A (1 0 0) slab of ordered Zr0.5Ti0.5O2 (space group I-4m2) (7.8 Å film) was studied in HSE03, where its calculated band gap equals 4.32 eV. In experiments on bulk Zr0.5Ti0.5O2 (alloy, Pbcn), the band gap is 3.65 eV (diffuse reflectance at room temperature).